DFT results

According to r2SCAN+rVV10, Sn₄S₅Te₂Se in Pm, monoclinic (remark: doubtful: it includes the strain energy of another functional's geometry) has a mixing energy relative to Sn₄S₅Se₃ and Sn₄S₅Te₃ in the Pm structure of 1.519 meV/atom. At the GGA-PBEsol level, the (010) surface of TaW6 in Fmmm (11.2 Å film) shows an E_vac − EF of 4.86 eV. According to GGA-PBE, the (1 1 0) surface of zinc-blende ZnO (film thickness 6.5 Å) has an E_vac − E_VBM of 5.96 eV. Measurements on ZnO (P63mc) find an ionisation energy of 7.47 eV (valence band maximum relative to vacuum). According to RPBE, BaZrAl₄SiGe₃ in Pm, monoclinic (remark: doubtful: the k-mesh, or the interpolation on it, may be too coarse) has a near-Fermi-level density of states (DOS, window half-width ≈ 0.4 eV) of 0.377 states/eV per atom. At the GGA-PBE level, YScTaNbO₈ in C2, monoclinic shows a hole effective mass (harmonic mean over directions) of 2.012 m₀ and a mixing energy relative to Y₂TaNbO₈ and Sc₂TaNbO₈ in the C2 structure of 11.15 meV/atom. According to HSE, the (1 0 0) surface of ZrS₂ in Pca2₁, orthorhombic (film thickness 12.8 Å) has a theoretical bandgap energy of 2.01 eV. As measured, bulk ZrS2 (C6, P-3m1) has a band gap of 1.68 eV (indirect). At the LAK level, a sheet of Ga₂TeSe in P3̄m1, trigonal (3-layer) (remark: doubtful) shows an E_vac − E_VBM of 5.03 eV. According to GGA-PBE, neutral Y on the Mg site in MgY₂Te₄ in P6̄m2, hexagonal (periodic cell with 28 atoms) has a theoretical widest band gap in the vicinity of the Fermi level of 1.047 eV and a theoretical ε(lowest unoccupied) − ε(highest occupied) of 0.000 eV. At the PET-OMat-S (machine-learned potential) level, the (10-10) surface of hcp La in P63/mmc (12.7 Å film) shows a surface energy per unit area of 0.63 J m⁻². According to SevenNet-l3i5 (machine-learned potential), HfVPt₅NiSi₈ in Pm, monoclinic has a polycrystalline transverse sound velocity of 1.942 km/s and a ΘD (elastic) of 264.5 K. At the vdW-DF-cx level, a neutral F vacancy in K2GeF6 in P-3 (27-atom cell) shows a theoretical widest band gap in the vicinity of the Fermi level of 3.324 eV and a theoretical ε(lowest unoccupied) − ε(highest occupied) of 0.891 eV. At the HSE06@PBE level, the (0 0 1) surface of beta-GaAlO₃ (film thickness 11.1 Å) shows a theoretical minimum direct band gap of 3.685 eV. Experimentally, GaAlO3 (alloy, R-3c) has a band gap of 6.45 eV (film, XPS energy-loss onset).